Calculated properties

CsIrS2 (P63/mmc)
functional: HSE06
calculated smallest direct gap: 2.375 eV

C-type Lu2Si2O7
functional: DD-RSH-CAM+SOC
calculated smallest direct gap: 8.699 eV
experiment: optical gap 7.15 eV (10 K, exciton peak in synchrotron VUV luminescence excitation)

ordered Sr2Cd0.5Hg0.5As2 (Cm), +1% biaxial strain parallel to (001), zero out-of-plane strain
functional: DD-RSH-CAM+SOC
calculated smallest direct gap: 0.831 eV

In4BAs3Sb2 (Cm)
functional: r2SCAN+D3(BJ)+SOC
remark: doubtful: the gap is so narrow that the bands may be crossed or inverted
calculated smallest direct gap: 0.040 eV

Cs2TeO4 (I4/mmm)
functional: r²SCAN
calculated smallest direct gap: 2.452 eV

RbKAuAs (P21/m), on the lattice of RbKAgAs
functional: DD-PBE0
calculated smallest direct gap: 1.779 eV

SnCdSe2 (P63mc), keeping the SnZnSe2 lattice
functional: r2SCAN+rVV10
calculated smallest direct gap: 1.502 eV

Ba2In2O5 (C2/m)
functional: LDA
calculated smallest direct gap: 1.690 eV
experiment: Ba2In2O5 (Ima2): optical gap 2.94 eV (at an unstated temperature, by diffuse reflectance spectroscopy, on a polycrystal)

NaGaPbO4 (I-4)
functional: DD-r2SCANH
calculated smallest direct gap: 3.982 eV

AlB4N4P (R3m)
functional: HISS
calculated smallest direct gap: 3.053 eV

CsK2Br3 (Immm)
functional: HSE06
calculated smallest direct gap: 5.442 eV
hole mass (harmonic mean over directions): 1.494 m_e

Cu2Ga2SeTe3 (C2)
functional: DD-r2SCANH
calculated smallest direct gap: 1.163 eV

NaLiS (P42/mmc)
functional: HSE06
calculated smallest direct gap: 4.146 eV

InAl5As3P3 (P3m1), -3% biaxial strain parallel to (0001), zero out-of-plane strain
functional: HSE06
calculated smallest direct gap: 2.104 eV
energy relative to the unstrained cell: 26.25 meV/atom
mean in-plane stress, positive in tension: -6.619 GPa

MgSbO2F (P21/m), +1% uniaxial strain along [001]
functional: LDA (VWN)
calculated smallest direct gap: 3.680 eV

Ga2SeS (P3m1), +1% uniaxial strain along [1-100]
functional: LDA
calculated smallest direct gap: 0.997 eV

MgScNO (P4/mmm), uniaxially strained by +1.2% along [001]
functional: GGA-PBEsol
calculated smallest direct gap: 0.783 eV

Ga3AlN3Sb (Cm)
functional: HSE06
remark: doubtful
calculated smallest direct gap: 0.589 eV

B2PSb (R3m), at 12 GPa
functional: GLLB-SC
calculated smallest direct gap: 2.061 eV

MgCaTe2 (P4/mmm)
functional: HSE06
calculated smallest direct gap: 1.366 eV

Sr2Ca2Bi2S (I4/mmm), -4.5% strain along [001], no Poisson relaxation
functional: HSE06
calculated smallest direct gap: 1.115 eV
energy relative to the unstrained cell: 20.72 meV/atom
uniaxial stress, positive in tension: -4.648 GPa

ordered Mg0.5Zn0.5SiAs2 (I-4)
functional: HSE12s
calculated smallest direct gap: 1.785 eV

ordered Sc0.75In0.25N (I4/mmm), uniaxially strained by -2% along [001]
functional: HSE06
calculated smallest direct gap: 1.781 eV

BaAs2Bi (C2/m)
functional: HSE06
calculated smallest direct gap: 1.011 eV